Simulation summary

- ScInN2 (P4/mmm): DFT (PBEsol) lattice constant a 3.213 Å, lattice constant c 4.600 Å, density 6.564 g/cm³, mean distance to the nearest neighbour 2.272 Å
- Sr$_{2}$TiGeO$_{6}$ (Fm$\bar{3}$m), external pressure of 5 GPa: DFT (PBEsol) lattice constant a 7.632 Å, density 5.853 g/cm³, mean distance to the nearest neighbour 2.051 Å, mean distance from the Ti site to its 6 nearest neighbours 1.934 Å
- PtNi3Al4 (P4/mmm), -4.5% uniaxial strain along [110]: DFT (PBEsol) lattice constant a 2.808 Å, lattice constant c 12.41 Å, density 8.133 g/cm³, mean distance to the nearest neighbour 2.473 Å, shortest distance from Al to its first shell of neighbours 2.447 Å, longest distance from Al to its first shell of neighbours 2.955 Å
- Cu$_{2}$NF (P$\bar{4}$m2): DFT (PBE) lattice constant a 2.941 Å, lattice constant c 5.603 Å, density 5.486 g/cm³, mean distance to the nearest neighbour 1.961 Å
- ZrSnO4 (C2): DFT (PBEsol) (remark: doubtful) lattice constant a 10.28 Å, lattice constant b 5.876 Å, lattice constant c 10.12 Å, β of the conventional cell 91.43 °, mean distance from the Zr site to its 4 nearest neighbours 1.940 Å
- GdYMnSe$_{4}$ (P2$_{1}$): PBE+U lattice constant a 3.988 Å, lattice constant b 13.48 Å, lattice constant c 6.783 Å, β of the conventional cell 107.1 °
- Sn$_{2}$PtSe$_{6}$ (P$\bar{3}$m1): PBE+D3(BJ) lattice constant a 3.818 Å, lattice constant c 16.72 Å, density 7.130 g/cm³, mean distance to the nearest neighbour 2.661 Å, shortest distance from Se to its first shell of neighbours 2.536 Å, longest distance from Se to its first shell of neighbours 2.726 Å
- lanthanum silver oxysulfide (P3m1), +3.6% [1$\bar{1}$00] uniaxial strain: DFT (PBEsol) lattice constant a 4.217 Å, lattice constant c 5.767 Å, density 5.705 g/cm³, mean distance to the nearest neighbour 2.374 Å, shortest distance from La to its first shell of neighbours 2.360 Å, longest distance from La to its first shell of neighbours 2.467 Å; vs expt.: unstrained LaAgOS (P4/nmm): density 6.3 g/cm³ (directly measured, not from X-ray cell, measured density)
- HfNbV$_{2}$O$_{8}$ (P2/m), +4.5% isotropic strain within the (001) plane: DFT-LDA lattice constant a 4.818 Å, lattice constant b 3.146 Å, lattice constant c 8.691 Å, density 6.318 g/cm³, mean distance to the nearest neighbour 1.958 Å, shortest distance from Hf to its first shell of neighbours 2.058 Å
- hafnium titanate (Pmmn), external pressure of 5 GPa: DFT (PBE) lattice constant a 3.458 Å, lattice constant b 3.499 Å, lattice constant c 10.29 Å, density 7.744 g/cm³, mean distance to the nearest neighbour 1.980 Å, shortest distance from Ti to its first shell of neighbours 1.942 Å; vs expt.: HfTiO4 (Pbcn) at ambient pressure: density 7.21 g/cm³
- Zr$_{8}$CoPd$_{2}$Cd (P4/mmm): DFT (PBE) lattice constant a 3.260 Å, lattice constant c 23.06 Å
- LaIrGe (I4$_{1}$md): r2SCAN meta-GGA lattice constant a 4.381 Å, lattice constant c 14.21 Å, density 9.838 g/cm³, mean distance to the nearest neighbour 2.668 Å, shortest distance from Ir to its first shell of neighbours 2.447 Å, longest distance from Ir to its first shell of neighbours 2.459 Å
- CoNiCuAl$_{3}$ (Amm2): r2SCAN meta-GGA lattice constant a 2.846 Å, lattice constant b 4.083 Å, lattice constant c 12.31 Å, density 6.087 g/cm³, mean distance to the nearest neighbour 2.464 Å
- beta-Fe$_{2}$PO$_{5}$ (I4$_{1}$/amd), -0.8% [001] uniaxial strain: r2SCAN meta-GGA lattice constant a 5.353 Å, lattice constant c 12.38 Å, density 4.167 g/cm³, mean distance to the nearest neighbour 1.723 Å, shortest distance from P to its first shell of neighbours 1.528 Å, longest distance from P to its first shell of neighbours 1.528 Å; vs expt.: unstrained Fe2PO5 (α, Pnma): density 4.039 g/cm³ (single crystal); unstrained Fe2PO5 (I41/amd): a = 5.336, c = 12.457 Å (293 K, diffraction)
- Ag$_{2}$NiSn (Pm): DFT (PBEsol) lattice constant a 5.192 Å, lattice constant b 4.446 Å, lattice constant c 5.653 Å, density 10.00 g/cm³, mean distance to the nearest neighbour 2.688 Å, β of the conventional cell 90.28 °
- Zr$_{3}$Ni$_{20}$B$_{6}$ (Fm$\bar{3}$m): DFT (PBE) lattice constant a 10.68 Å; vs expt.: a = 10.594 Å (Cr23C6 type (tau))